Calculated properties

[DFT-PBE] InKCs2I6 (Fm-3m), -1.2% equibiaxial strain in (001): me* = 0.31 m₀
[PBE+D3(BJ)] Na2SO (P31m), +2% equibiaxial strain in (0001): calculated lowest direct band-gap energy E_dir = 1.617 eV
[GW (G0W0@LDA)] scandium orthoniobate (P-4m2): calculated band gap Eg = 3.10 eV; vs experimental value: ScNbO4 (P2/c): optical gap 4.8 eV (from a fit with excitons, not a Tauc plot, at room temperature, by diffuse reflectance, on a powder)
[SCAN] TaPbO3 (Pm-3m), P = 20 GPa: DOS within ~0.2 eV of EF = 0.397 states/eV per atom
[DFT (LDA)] ordered InP0.4As0.6 (Imm2), +1.5% equibiaxial strain in (010): strain energy = 4.423 meV/atom, average in-plane stress (tensile positive) = 1.758 GPa
[PET-OMat-S (machine-learned potential)] NiFeV2S2 (Pm): G_VRH = 57.07 GPa, Young's modulus E in the Hill approximation = 151.0 GPa, polycrystalline Poisson's ratio ν (Hill average) = 0.323, polycrystalline longitudinal sound velocity = 5.993 km s⁻¹, transverse wave speed cT in a polycrystalline solid = 3.063 km s⁻¹, elastic Debye temperature θD = 437.1 K
[DFT-PBEsol] GaAlSb2 (P3m1), +1% biaxial strain in the (11-20) plane: strain energy = 1.889 meV/atom, average in-plane stress (tensile positive) = 1.087 GPa
[DFT-r2SCAN] Ba4CuCrO6 (Cmcm): maximum spin magnetic moment on a single atom = 2.750 Bohr magnetons
[optB88-vdW] silicon dioxide (Pna2_1), +1.6% [001] uniaxial strain: strain energy = 0.767 meV/atom, uniaxial stress σ (positive in tension) = 1.194 GPa
[PET-MAD-S 1.6 (machine-learned potential)] Hf3Ca3Ge2C2 (P-4m2): G_VRH = 61.48 GPa, Young's modulus E in the Hill approximation = 151.3 GPa, C11 = 186.7 GPa, C12 = 47.59 GPa, C13 = 44.09 GPa, C33 = 197.5 GPa
[GW (G0W0@LDA)] Al2PAs (P3m1), +3.6% biaxial strain in the (0001) plane, other dimensions held: calculated lowest direct band-gap energy E_dir = 1.795 eV
[BLYP] BiCd2AsTe6 (P31m): DOS within ~0.2 eV of EF = 0.588 states/eV per atom